Computed values

ordered Sn0.75Ge0.25Te in Pm-3m, No. 221 / SCAN+rVV10 / average volume per atom: 30.0 Å^3/atom
RbNa2Sc3S6 in Cm, No. 8, same cell size and shape as RbNa2Sc3Se6 / DFT-PBEsol (remark: doubtful: a control may not isolate what it is meant to, or may not be quite as described) / lowest zone-center optical phonon frequency (negative if imaginary): 60.67 cm⁻¹
ZrRu4Zn2Ge in P4/mmm, No. 123 / r2SCAN-L / near-Fermi-level density of states (DOS, window half-width ≈ 0.2 eV): 0.949 states/eV per atom
ZrZn2Si in P4/mmm / PET-OMat-S (machine-learned potential) / average volume per atom: 16.1 Å^3/atom
InSbS4 in P2/m, -1.5% uniaxial strain along [010] / HSE06+D3 / calculated direct band gap: 1.629 eV / strain energy: 2.027 meV atom⁻¹ / uniaxial stress σ (positive in tension): -1.803 GPa
LiCa2AgI6 in R3, No. 146 / r2SCAN+D4 / average volume per atom: 35.7 Å^3/atom
KAgNaIrH6 in F-43m, No. 216 / DFT (LDA) / electron effective mass m*: 0.51 mₑ
ordered Sn0.4Ge0.6 in Imm2, No. 44 / optB88-vdW / near-Fermi-level density of states (DOS, window half-width ≈ 0.4 eV): 0.131 states/eV per atom
Mo in Im-3m, -0.5% uniaxial strain along [110] / LDA (VWN) / near-Fermi-level density of states (DOS, window half-width ≈ 0.2 eV): 0.633 states/eV per atom / avg. Fermi velocity v_F: 7.879 10⁵ m/s / ħω_p (directional average): 8.694 eV / ρ × λ (directional average): 5.968 10⁻¹⁶ Ω m²; vs measured: Mo (Im-3m): product of resistivity and mean free path = 7.7 10⁻¹⁶ Ω m² (film, 295 K, by Fuchs' model, Fuchs-Sondheimer fit of resistivity against thickness); unstrained Mo (Im-3m): plasma energy = 7.2 eV (295 K, Drude fit)
La2MgZnN in P4/mmm, No. 123 / rMS-RPBEl / average volume per atom: 22.9 Å^3/atom
zinc-blende BP in F-43m, -1.2% uniaxial strain along [001] / PET-OMAD-S (machine-learned potential) / strain energy: 1.315 meV atom⁻¹ / uniaxial stress σ (positive in tension): -3.045 GPa
MnFeInGa in Pmmm, -3% biaxial strain in the (010) plane, other dimensions held / optB88-vdW / net spin moment: 1.12 μB per atom
SrClI in P4/nmm, No. 129 / DFT (r2SCAN) / average volume per atom: 32.0 Å^3/atom
RuCuGaAl in F-43m / DFT-PBEsol / heat of formation: -0.28 eV per atom
Nb5Fe in P4/mmm, No. 123 / BLYP (remark: doubtful) / net spin moment: 0.07 μB per atom
SrPb4Se2S3 in Immm, No. 71 / r2SCAN+rVV10+SOC / mixing enthalpy with respect to Immm SrPb4Se5 and Immm SrPb4S5: 15.85 meV atom⁻¹
LaMoN3 in Pmc2_1, No. 26, +1.6% strain along the [010] axis, no transverse cell relaxation / hybrid DFT (HSE06) / calculated band-gap energy: 1.64 eV
CuGaO2 (copper gallium oxide) in I-42d, No. 122 / DFT (r2SCAN) / heat of formation: -1.36 eV per atom
Ti2RuMoN2 in Imm2, No. 44 / PET-OMAD-S (machine-learned potential) / shear modulus (VRH average): 112.9 GPa / VRH Young's modulus: 292.6 GPa / Poisson's ratio (Hill): 0.296 / isotropic aggregate V_P: 7.071 km/s / polycrystalline transverse sound velocity: 3.807 km/s / Debye temperature from elastic constants: 562.3 K
Hf2W2N3 in Imm2, No. 44 / MACE-MPA-0 (machine-learned potential) / compression modulus: 261 GPa
LaMo2Si2C in P4/mmm, No. 123 / HSE12s / near-Fermi-level density of states (DOS, window half-width ≈ 0.2 eV): 0.327 states/eV per atom
Ba2GeI6 in R-3m, No. 166 / optB88-vdW / lowest zone-center optical phonon frequency (negative if imaginary): 19.88 cm⁻¹
CaCo2P2 in I4/mmm, No. 139 / PBEsol+DMFT / maximum PM-phase persistent d-shell moment: 0.332 μ_B / maximum equal-time d-shell moment: 1.382 μ_B / quasiparticle mass enhancement: 1.593
diamond (carbon), shear strain of +3.38% between the [001] and [110] directions / r2SCAN+D3(BJ)-ATM (remark: without LO-TO splitting) / maximum zone-center phonon frequency (no LO-TO splitting): 1374 cm⁻¹; vs measured: unstrained C (diamond, Fd-3m): highest zone-centre phonon = 1332 cm⁻¹ (single crystal, Raman)